DFT results

Compound & Symmetry & expt. & Method & Cell volume per atom [Å^3/atom] \\
\hline
Ca$_{4}$PtO$_{6}$ & C2/m, no. 12 & Ca4PtO6 (R-3c): volume = 12.87 Å³/atom (296 K, diffraction) & r²SCAN & 13.7 \\